DFT results

According to r2SCAN+D3(BJ)+SOC, trigonal AlCuW (P3112) has a computed energy band gap of 0.00 eV.

At the B3PW91 level, MgGeP2O8 (C2/m) (+2% uniaxial strain along [001]) shows a computed energy band gap of 5.77 eV.

According to MS-PBEl, hexagonal Rh3ScB2 (P6/mmm) ([0001], [1-100] shear strain component = +4.5%) has a computed energy band gap of 0.00 eV.

At the LAK level, alpha-PbO2-type GeO2 (Pbcn) (+1.5% biaxial strain in the (001) plane) shows a computed energy band gap of 2.74 eV. Measurements on unstrained GeO2 (rutile, P42/mnm) find a band gap of 4.68 eV (10 K, optical absorption).

According to MS-PBEl, NiAl (Pmmn) has a computed energy band gap of 0.00 eV. Measurements on NiAl (CsCl structure, Pm-3m) find a band gap of 0 eV (metallic, no gap).

According to HSE06+D3(BJ), triclinic Al4Se3SH4 (P1) has a computed energy band gap of 2.61 eV.

At the rVV10 level, ScSnSbTe4 (R3m) (+2% uniaxial strain along [0001]) shows a computed energy band gap of 0.46 eV.

At the vdW-DF-cx level, Pb4CdS3Se2 (I4mm) shows a computed energy band gap of 0.22 eV.

At the PBE0 level, tetragonal NbGaPb2O6 (P4/mmm) shows a computed energy band gap of 2.88 eV.

At the r2SCAN+D3(BJ)-ATM level, rhombohedral Ga3BP4 (R3m) (under uniaxial strain of +2% in the [0001] direction) shows a computed energy band gap of 1.07 eV.

According to DFT (PBEsol), rhombohedral OsNaF6 (R-3) has a computed energy band gap of 1.15 eV.

According to HSE06 hybrid DFT, scheelite VErO4 has a computed energy band gap of 4.25 eV.